Computed values

When CsLaSi4 [Pmmm] is calculated with DFT (LDA) (remark: doubtful: it includes the strain energy of another functional's geometry), the heat of formation is -0.27 eV/atom.
We ran DFT-PBE on KSbS2 [R-3m] (at the lattice parameters of KYS2) and found that its isotropic shear modulus μ (Hill approximation) is 25.02 GPa, its Young's modulus (Voigt–Reuss–Hill average) is 62.89 GPa, its C11 is 81.65 GPa, its C12 is 22.50 GPa and its C13 is 27.71 GPa.
When MnPt3 (Pm-3m) is measured, a = 3.897 Å (diffraction). We ran DFT-PBEsol on L12 MnPt3 and found that its mass per unit volume is 18.31 g/cm3, its ⟨dNN⟩ is 2.738 Å, its length of lattice vector a is 3.872 Å and its average nearest-neighbor distance at the 12-coordinate Mn site is 2.738 Å.
When ordered W0.5Mo0.5O2 [P-6m2] is calculated with PBE+D3(BJ), the hole effective mass mh* harmonically averaged over directions is 0.494 mₑ.
We ran DFT-PBEsol on RbAuSe [Cmcm] (+2.4% (100) biaxial strain, out-of-plane dimension fixed) and found that its conduction-band effective mass is 0.40 mₑ.
When KScTi2O6 [Pmm2] is calculated with DFT-PBEsol, the volume is 12.3 Å3/atom.
We ran DFT-PBEsol on MnFe2Pt4Ni5 [Pmm2] (+1.5% uniaxial strain along [100]) and found that its longest center-to-vertex distance in the Ni coordination polyhedron is 2.719 Å and its average transverse strain is -0.534 %.
When a 2D form of ScSbSe2Te (in-plane εxx = εyy = +2%) is calculated with WC (remark: doubtful), the electron affinity is 4.95 eV.
We ran DFT-PBE on Al4P2AsSb [P-42m] (-3.6% strain applied along the [110] axis) and found that its volume is 23.2 Å3/atom.
When NbN [Fm-3m] is calculated with DFT-PBE, the density of states N(E) averaged over approximately EF ± 0.2 eV is 0.426 states/eV per atom and the mean carrier speed at the Fermi energy is 9.062 10⁵ m/s.
Experimentally, unstrained GaN (zincblende, F-43m) has a band gap of 3.23 eV (298 K). When zinc-blende GaN [F-43m] (+3% biaxial strain in the (001) plane) is calculated with DFT-PBE, the theoretical lowest direct bandgap is 1.194 eV.
When ZnO [P42/mnm] (+1% biaxial strain in the (001) plane) is calculated with PET-MAD-S 1.6 (machine-learned potential), the strain-induced change in total energy is 1.041 meV/atom and the avg. in-plane stress (+ = tension) is 1.369 GPa.
When CdSc2O4 [Fd-3m] is calculated with DFT-PBEsol, the mass per unit volume is 4.886 g/cm3, the ⟨dNN⟩ is 2.124 Å, the length of lattice vector a is 8.980 Å and the average nearest-neighbor distance at the 6-coordinate Sc site is 2.114 Å.
When rock-salt indium(III) antimonide [Fm-3m] is calculated with DFT (LDA), the density of states N(E) averaged over approximately EF ± 0.2 eV is 0.607 states/eV per atom and the mean carrier speed at the Fermi energy is 10.22 10⁵ m/s.
When CoNi2Ge6 [Immm] is calculated with rSCAN, the theoretical energy band gap is 0.00 eV.
In the lab, SrS (Fm-3m) shows a volume of 27.14 Å³/atom (diffraction). We ran PET-OMAD-S (machine-learned potential) on rock-salt strontium sulphide and found that its volume is 26.6 Å3/atom.